Simulation summary

## rhombohedral HgZnSe2 (R3m), Al substitutional on Hg, -1% biaxial strain in the (0001) plane (cubic {111}), 1 in 7 substituted
DFT (LDA) results
calculated gap between filled and empty levels: 0.000 eV

## orthorhombic CoNiGeSi (110) surface (Pmm2), slab thickness = 6.7 Å
DFT-PBEsol results
density of states within about 0.2 eV of the Fermi level: 0.660 states/eV per atom

## cubic MoAl12 (Im-3)
DFT-PBEsol results
lattice constant a: 7.536 Å
experiment: a = 7.573 Å (body-centred cubic)

## SiAl7 (P4/mmm)
DFT-PBEsol results
remark: doubtful
density of states within about 0.4 eV of the Fermi level: 0.368 states/eV per atom

## monoclinic Sc2AlIn3N6 (C2/m)
DFT-PBE results
remark: doubtful: it includes the strain energy of another functional's geometry
formation energy: -0.74 eV per atom

## orthorhombic MgZnSiO4 (Imma), B substitutional on Si, on 1 of 8 sublattice sites
DFT-r2SCAN results
lattice constant a: 5.754 Å
lattice constant b: 5.765 Å
lattice constant c: 8.272 Å
mean distance from the doped site to its 6 nearest neighbours: 1.853 Å
change in volume per atom: 0.123 %

## rhombohedral AlInN2 (R3m), neutral vacant In site, supercell of 28 atoms
DFT-PBEsol results
net spin moment of the cell: 3 μB
largest spin moment on one atom: 0.490 μB

## BaAl4 (I4/mmm), neutral Ba vacancy, 45-atom cell
DFT (LDA) results
density of states within about 0.4 eV of the Fermi level: 0.310 states/eV per atom

## orthorhombic silver(I) selenide (100) surface (Cmcm), slab thickness = 4.6 Å
HSE06@PBE results
calculated band gap: 2.75 eV
experiment: bulk Ag2Se (P212121): band gap = 0.2 eV (polycrystal)

## orthorhombic W2Si3Ge (Amm2)
DFT-r2SCAN results
lattice constant a: 4.585 Å
lattice constant b: 4.585 Å
lattice constant c: 7.896 Å

## orthorhombic PtPd5Si3 (Amm2)
PET-OMat-S (machine-learned potential) results
formation energy: -0.70 eV per atom

## orthorhombic TaWN2 (Pmm2), Hf substitutional on W, 12.5% hafnium, +1% biaxial epitaxial strain on (010), i.e. {11-20} referred to the hexagonal parent cell
DFT (LDA) results
density of states within about 0.4 eV of the Fermi level: 0.344 states/eV per atom